DFT-LDA gives monoclinic SrTi3O7 in P2_1/m (remark: doubtful: it includes the strain energy of another functional's geometry) an enthalpy of formation of -3.43 eV atom⁻¹.
GAM predicts that orthorhombic Hf3ZnP in Cmcm (remark: doubtful: it relaxed to a cell whose proportions differ from the given one's by over 8%) has an enthalpy of formation of -0.33 eV atom⁻¹.
PET-OMat-S (machine-learned potential) predicts that Ag12AlGa5 in P-62m has an enthalpy of formation of -0.06 eV atom⁻¹.
r2SCAN meta-GGA predicts that tetragonal Ca2Pt2Pd2P3 in I-4m2 (remark: doubtful: it includes the strain energy of another functional's geometry) has an enthalpy of formation of -1.06 eV atom⁻¹.
SCAN+rVV10 gives Hf2CoCuGe2 in P3m1 (remark: doubtful: it includes the strain energy of another functional's geometry) an enthalpy of formation of -0.67 eV atom⁻¹.
As measured, Bi2Te2Se (R-3m) has a formation enthalpy of -0.211 eV per atom (at 298 K, by electromotive force measurements). r2SCAN+rVV10 gives monoclinic Bi2Te2Se in Cm (remark: doubtful: it includes the strain energy of another functional's geometry) an enthalpy of formation of -0.30 eV atom⁻¹.
PET-OMat-S (machine-learned potential) predicts that tetragonal SrFeCoSi2 in I-4m2 has an enthalpy of formation of -0.46 eV atom⁻¹.
WC predicts that tetragonal Rh2InSn in I4/mmm has an enthalpy of formation of -0.35 eV atom⁻¹.
MACE-MPA-0 (machine-learned potential) predicts that tetragonal LiGaO2 in I-42d has an enthalpy of formation of -2.15 eV atom⁻¹.
HSE06 hybrid DFT gives tetragonal LaN2 in I4/mmm an enthalpy of formation of -0.74 eV atom⁻¹.
r2SCAN meta-GGA predicts that orthorhombic Zr3MoZn2 in Cmmm has an enthalpy of formation of -0.23 eV atom⁻¹.
r2SCAN+rVV10+SOC gives orthorhombic MgCd2S3 in Cmc2_1 (remark: doubtful: it includes the strain energy of another functional's geometry) an enthalpy of formation of -1.13 eV atom⁻¹.
GGA-PBEsol gives B7N4P3 in Imm2 an enthalpy of formation of -0.49 eV atom⁻¹.
GGA-PBEsol predicts that ZrPt4Au4 in I4/mmm has an enthalpy of formation of -0.34 eV atom⁻¹.
rMS-RPBEl gives orthorhombic TiSb2P2 in Amm2 an enthalpy of formation of -0.17 eV atom⁻¹.
SCAN+rVV10 predicts that rhombohedral KFeO3 in R-3m (remark: doubtful: it includes the strain energy of another functional's geometry) has an enthalpy of formation of -1.40 eV atom⁻¹.
BLYP gives orthorhombic WCr in Imma (remark: doubtful: it includes the strain energy of another functional's geometry) an enthalpy of formation of 0.12 eV atom⁻¹.
GGA-PBEsol gives ThTlAuS3 in Cmcm an enthalpy of formation of -1.10 eV atom⁻¹.
HSE06 hybrid DFT gives orthorhombic La2Ru5Si4 in Fmmm an enthalpy of formation of -0.96 eV atom⁻¹.
PET-OMat-S (machine-learned potential) gives trigonal Mg2B in P-3m1 an enthalpy of formation of -0.05 eV atom⁻¹.
MACE-MPA-0 (machine-learned potential) gives triclinic HfZrTiS2Se4 in P-1 (remark: doubtful: it includes the strain energy of another functional's geometry) an enthalpy of formation of -1.33 eV atom⁻¹.
r2SCAN meta-GGA gives tetragonal Fe6Co2PtNi in P4mm (remark: doubtful: it includes the strain energy of another functional's geometry) an enthalpy of formation of -0.14 eV atom⁻¹.
HSE06 hybrid DFT gives tetragonal Ti4VIr3 in I4/mmm (remark: doubtful: it includes the strain energy of another functional's geometry) an enthalpy of formation of -0.93 eV atom⁻¹.
GGA-PBEsol gives trigonal RbCoBiCl6 in P312 an enthalpy of formation of -1.11 eV atom⁻¹.
r2SCAN+SOC gives tetragonal Ba5AgZn4 in P4/mmm (remark: doubtful: it includes the strain energy of another functional's geometry) an enthalpy of formation of -0.16 eV atom⁻¹.
DFT-LDA gives monoclinic RuAg2O2F4 in C2/m (remark: doubtful: it includes the strain energy of another functional's geometry) an enthalpy of formation of -1.23 eV atom⁻¹.
HSE06 hybrid DFT predicts that orthorhombic Rb3TaS2Se2 in Fmm2 has an enthalpy of formation of -1.32 eV atom⁻¹.
r2SCAN meta-GGA predicts that orthorhombic BaMgBi2O5 in Immm has an enthalpy of formation of -1.99 eV atom⁻¹.
r2SCAN meta-GGA gives cubic Ta12IrRh3 in Fm-3 an enthalpy of formation of -0.40 eV atom⁻¹.
r2SCAN+rVV10 gives MgHgBeS3 in P3m1 (remark: doubtful: it includes the strain energy of another functional's geometry) an enthalpy of formation of -0.94 eV atom⁻¹.
r2SCAN meta-GGA predicts that SrMgLaIn in P4mm has an enthalpy of formation of -0.34 eV atom⁻¹.
OFR2 predicts that RuIrO4 in I41md (remark: doubtful: it includes the strain energy of another functional's geometry) has an enthalpy of formation of -1.06 eV atom⁻¹.